Computed values

Calculations on the (111) face of cubic scandium aluminum oxide (Sc3AlO) [Pm-3m] with r2SCAN yield a work function of 4.04 eV.
Calculations on the (221) face of tetragonal magnesium niobium silicide (MgNb2Si2) [P4/mbm] with r2SCAN yield a work function of 4.23 eV.
Calculations on the (211) face of cubic calcium zinc oxide (Ca3ZnO) [Pm-3m] with r2SCAN yield a work function of 2.79 eV.
With r2SCAN, we obtain for the (211) surface of Sc2CdZn [Fm-3m] a work function of 3.65 eV.
With PBEsol, we obtain for the (100) surface of rock-salt ZrN [Fm-3m] a work function of 2.33 eV. In experiments on ZrN (Fm-3m), the work function is 3.9 eV.
Calculations on the (10-10) hexagonal Ti2NbC2N surface [P63/mmc] with PBEsol yield a work function of 3.53 eV.
Calculations on the (100) face of cubic hafnium palladium germanide (HfPdGe) [F-43m] with r2SCAN yield a work function of 3.78 eV.
With PBEsol, we obtain for the (10-10) face of hexagonal titanium tantalum nitride (TiTaN2) [P63/mmc] a work function of 3.69 eV.
With r2SCAN, we obtain for the (010) orthorhombic intermetallic ScPtCd surface [Cmcm] a work function of 3.63 eV.
Calculations on the (110) orthorhombic Li2Ti3Pd2AgIn3 surface [Imm2] with r2SCAN yield a work function of 3.40 eV.
With r2SCAN, we obtain for the (310) tetragonal Sc5SiSe4 surface [I4/m] a work function of 3.18 eV.
With r2SCAN, we obtain for the (221) tetragonal intermetallic MnNi2Pt surface [P4/mmm] a work function of 4.50 eV.
With r2SCAN, we obtain for the (013) surface of NbNiIr [Pnma] (no spin) a work function of 4.72 eV.
Calculations on the (021) surface of ScGe3 [Cmcm] with r2SCAN yield a work function of 4.73 eV.
With r2SCAN, we obtain for the (20-21) hexagonal intermetallic Re3Ni surface [P63/mmc] (no spin) a work function of 5.07 eV.
With r2SCAN, we obtain for the (411) tetragonal intermetallic Mg5In2Ga surface [I4/mcm] a work function of 3.77 eV.
With r2SCAN, we obtain for the (0001) face of rhombohedral strontium iridium oxide (SrIrO3) [R-3] a work function of 3.93 eV. In experiments on SrIrO3 (orthorhombic perovskite, Pnma), the work function is 5.3 eV (film, XPS secondary electron cut-off).
Calculations on the (101) surface of Nb2Ni [I4/mcm] (no spin) with r2SCAN yield a work function of 4.13 eV.
Calculations on the (21-31) face of hexagonal lanthanum silicide (LaSi2) [P6/mmm] with r2SCAN yield a work function of 3.58 eV.
Calculations on the (311) surface of NaV2Te4 [C2/m] with PBEsol yield a work function of 4.35 eV.
Calculations on the (111) face of orthorhombic hafnium silicide (HfSi2) [Fddd] with r2SCAN yield a work function of 4.42 eV. In the lab, HfSi2 (Cmcm) shows a work function of 4.51 eV (298 K).
Calculations on the (100) surface of Ni4Bi3 [Cmcm] (no spin) with r2SCAN+rVV10 yield a work function of 4.33 eV.
Calculations on the (041) orthorhombic intermetallic Y3NiRh2 surface [Cmcm] (no spin) with r2SCAN yield a work function of 3.08 eV.
With r2SCAN, we obtain for the (310) face of cubic zirconium oxide (ZrO) [Pm-3m] a work function of 2.93 eV.